DFT results

At the rev-vdW-DF2 level, ordered TiNI$_{0.5}$Br$_{0.5}$ (Pmm2, #25) shows a theoretical VBM–CBM gap of 0.00 eV. At the r2SCAN meta-GGA level, Bi1 In1 K2 (C2/c, #15) shows a theoretical VBM–CBM gap of 0.00 eV. At the GW (G0W0@r2SCAN) level, Lu2Be2SiO7 (P-421m) shows a theoretical VBM–CBM gap of 7.75 eV. According to HSE06 hybrid DFT, Ir1 Sb1 Zr1 (Pnma, #62) has a theoretical VBM–CBM gap of 0.00 eV. As measured, Ir1 Sb1 Zr1 (F-43m) has an optical gap of 1.9 eV (diffuse reflectance). At the r2SCAN+U level, La2 Mn1 Nb1 O6 (P2$_{1}$/c, #14) shows a theoretical VBM–CBM gap of 0.51 eV. At the r2SCAN meta-GGA level, Ca1 Mg4 O5 (R-3m, #166) shows a theoretical VBM–CBM gap of 4.85 eV. According to HSE06 hybrid DFT, TlH2PO4 (P1) has a theoretical VBM–CBM gap of 5.27 eV. According to G0W0 with spin-orbit coupling, N1 O2 Tl1 (Amm2, #38) has a theoretical VBM–CBM gap of 3.26 eV. At the DD-RSH-CAM with spin-orbit coupling level, F2 I1 K1 Rb1 (I4/mmm, #139) shows a theoretical VBM–CBM gap of 3.98 eV. According to HSE06 hybrid DFT, pyrite-type SiAs$_{2}$ has a theoretical VBM–CBM gap of 0.00 eV. At the HSEsol level, β-HfNBr (R-3m, #166) shows a theoretical VBM–CBM gap of 2.83 eV. At the HSEsol level, CuSiB6 (Aea2) shows a theoretical VBM–CBM gap of 1.72 eV. According to r2SCAN+D4, AuCl (P21/m) has a theoretical VBM–CBM gap of 2.23 eV. At the HSE06 hybrid DFT level, LiReF8 (P4/nnc) shows a theoretical VBM–CBM gap of 3.25 eV. According to r2SCAN+rVV10, Be3 Cl5 H1 (Cc, #9) has a theoretical VBM–CBM gap of 5.98 eV. According to DFT (PBE), Cl1 Cs1 (I4/mmm, #139) has a theoretical VBM–CBM gap of 4.51 eV. In experiments on Cl1 Cs1 (Pm-3m), the band gap is 8.3 eV. At the HSE06 hybrid DFT level, pseudobrookite-type Al$_{2}$TiO$_{5}$ shows a theoretical VBM–CBM gap of 4.84 eV. According to r2SCAN+rVV10, Br6 K3 Lu1 (P2$_{1}$/c, #14) has a theoretical VBM–CBM gap of 5.26 eV. According to HSE06 hybrid DFT, Al2 Ba1 Se4 (Ama2, #40) has a theoretical VBM–CBM gap of 3.87 eV. According to r2SCAN+D4, GaGe2Br7 (P-1) has a theoretical VBM–CBM gap of 3.19 eV. According to HSE06 hybrid DFT, ordered CoI$_{0.75}$Br$_{2.25}$ (R-3, #148) has a theoretical VBM–CBM gap of 2.18 eV. According to r2SCAN meta-GGA, Be1 Mn1 P1 (Pnma, #62) has a theoretical VBM–CBM gap of 0.00 eV. At the r2SCAN0 level, F6 Mg1 Si1 (Fm-3m, #225) shows a theoretical VBM–CBM gap of 11.49 eV. According to r2SCAN meta-GGA, H5 Ir1 K2 (Fmm2, #42) has a theoretical VBM–CBM gap of 1.56 eV.